Formula	Space group	Case	Theory	Remark	Maximum zone-center phonon frequency (no LO-TO splitting) [cm-1]	observed
RbSn$_{2}$Sb$_{3}$O$_{12}$	R$\bar{3}$	-	MACE-MPA-0 (machine-learned potential)	without LO-TO splitting	814	-
GaBCO	-	sheet	AM05	without LO-TO splitting	1003	-
PbSnSSe	P4/mmm	+2% uniaxial strain along [110], other dimensions held	LDA	without LO-TO splitting	117	-
Fe$_{3}$Co$_{5}$	Pm	-	EAM (force field)	doubtful; without LO-TO splitting	328	-
tungsten trisulfide	Pm$\bar{3}$m	-	GGA-PBEsol	without LO-TO splitting	379	-
ZrSi	Cmmm	-	GGA-PBEsol	without LO-TO splitting	331	-
ordered In$_{0.75}$Ga$_{0.25}$Sb$_{0.5}$As$_{0.5}$	P$\bar{4}$m2	-	r²SCAN	without LO-TO splitting	232	-
ordered In$_{0.5}$Ga$_{0.5}$BN$_{2}$	P3m1	-	r²SCAN	without LO-TO splitting	1243	-
CuPt-ordered In$_{0.5}$Ga$_{0.5}$As	R3m	-	GGA-PBEsol	without LO-TO splitting	246	-
Fe6PtNi	P-6m2	-	EAM (force field)	without LO-TO splitting	279	-
MgZn2O3	I-4m2	-2.4% biaxial strain in the (001) plane	rigid-ion Morse (force field)	without LO-TO splitting	683	-
ordered YSc$_{0.5}$Al$_{0.5}$N$_{2}$	P4mm	-	PET-OMAD-S (machine-learned potential)	without LO-TO splitting	784	-
HfTa$_{2}$WC$_{4}$	R3m	-	PET-MAD-S 1.6 (machine-learned potential)	without LO-TO splitting	660	-
HfWO$_{5}$	I4mm	-	GGA-PBE	without LO-TO splitting	1002	-
CdZrCSe	P3m1	-1% uniaxial strain along [0001]	GGA-PBE	without LO-TO splitting	733	-
1T-platinum diselenide	-	+0.8% biaxial strain in the (0001) plane	PBE+D3(BJ)	without LO-TO splitting	214	-
In$_{2}$GaPSb$_{2}$	P3m1	-	PW91	without LO-TO splitting	287	-
ordered Ge$_{0.125}$Si$_{0.875}$	Cmm2	at 1.5 GPa	GFN1-xTB (tight binding)	without LO-TO splitting	478	-
Au$_{2}$Pb	Fd$\bar{3}$m	-	LDA	without LO-TO splitting	200	-
KLaZr2O6	Pmm2	-	MACE-MPA-0+D3(BJ) (machine-learned potential)	without LO-TO splitting	770	-
wurtzite GaAs	P63mc	+2% biaxial strain in the (10-10) plane, other dimensions held	GGA-PBEsol	without LO-TO splitting	253	GaAs (P63mc): highest zone-centre phonon 267 cm⁻¹ (nanostructure, Raman scattering at room temperature)
orthorhombic barium titanate	-	-0.75% uniaxial strain along [001]	GGA-PBEsol	without LO-TO splitting	512	unstrained BaTiO3 (Amm2): highest zone-centre phonon 532 cm⁻¹ (Raman scattering)
tin monoxide	Pmn2$_{1}$	-2.4% biaxial strain in the (010) plane	rVV10	without LO-TO splitting	458	-
PbSiC$_{2}$	P3m1	-	PET-OMat-S (machine-learned potential)	without LO-TO splitting	767	-